Task: estimate the AM05 result for Ti4Se5 (I4/m).
Answer: average DOS within approximately ±0.2 eV of the Fermi level 0.909 states/eV per atom

Experiment gives CsO4I (Pnma) a volume of 21.20 Å³/atom (diffraction).
Task: estimate the hybrid DFT (HSE06) result for CsO4I (F-43m).
Answer: mean atomic volume 27 Å³/atom